According to GGA-PBEsol, lanthanum scandium platinum germanide (LaScPt2Ge2) (#164) has an average volume per atom of 19.4 Å3/atom.

At the r2SCAN+D3(BJ) level, HgI2Cl (#1) shows an average volume per atom of 36.8 Å3/atom.

At the optB86b-vdW level, Ge5SSe2Te2 (R3m) shows an average volume per atom of 24.2 Å3/atom.

According to GGA-PBEsol, MnRu2As (Fm-3m) has an average volume per atom of 13.2 Å3/atom.

According to SevenNet-l3i5 (machine-learned potential), Cs3RbPd2Te4 (C2) (at 2 GPa) has an average volume per atom of 36.0 Å3/atom.

At the r²SCAN level, IrSn2 (I4/mcm) shows an average volume per atom of 19.8 Å3/atom. In the lab, IrSn2 (Fm-3m) shows a volume of 21.22 Å³/atom (diffraction).

At the CHGNet 0.3.0 (machine-learned potential) level, lanthanum iron zinc oxide (La2FeZnO6) (#148) (at 10 GPa) shows an average volume per atom of 11.6 Å3/atom.

According to GGA-PBEsol, cerium scandium silicide (CeScSi) (#139) has an average volume per atom of 22.6 Å3/atom. As measured, it has a volume of 24.26 Å³/atom (diffraction).

According to HSE12, Co6SiGe2 (#189) (remark: doubtful) has an average volume per atom of 13.0 Å3/atom.

At the r2SCAN+rVV10 level, AgZn2InO4 (I-42m) shows an average volume per atom of 13.6 Å3/atom.

According to r²SCAN, ordered Ti0.5Zr0.5Mo2 (#216) has an average volume per atom of 17.5 Å3/atom.

At the MEAM (force field) level, FeNi5 intermetallic (#189) shows an average volume per atom of 11.2 Å3/atom.

At the GGA-PBEsol level, V2Zn5In (C222) shows an average volume per atom of 15.1 Å3/atom.

At the r²SCAN level, wurtzite beryllium oxide (at 6 GPa) shows an average volume per atom of 6.7 Å3/atom. Experiment gives BeO (P63mc) at ambient pressure a volume of 6.90 Å³/atom (diffraction).

At the HSE12 level, potassium lithium antimonide (KLi2Sb) (#225) shows an average volume per atom of 23.1 Å3/atom.

According to LDA, Ca2MnN2 (C2/m) (remark: not the ground state) has an average volume per atom of 14.4 Å3/atom.